First-principles data

| Compound | Symmetry | System | Functional | Volume [Å³ per atom] | lab value |
|---|---|---|---|---|---|
| K2NiF4-type distrontium titanate | - | - | PBEsol | 13.4 | volume = 13.58 Å³/atom (diffraction) |
| Mn6FeNi7 | P4/mmm | -4.5% biaxial strain in the (001) plane | SevenNet-0 (machine-learned potential) | 12.0 | - |
| CoHf2 | Fm-3m | - | RPBE | 20.1 | - |
| FeB-type manganese monoboride | - | - | PBEsol | 8.1 | volume = 8.59 Å³/atom (300 K, diffraction) |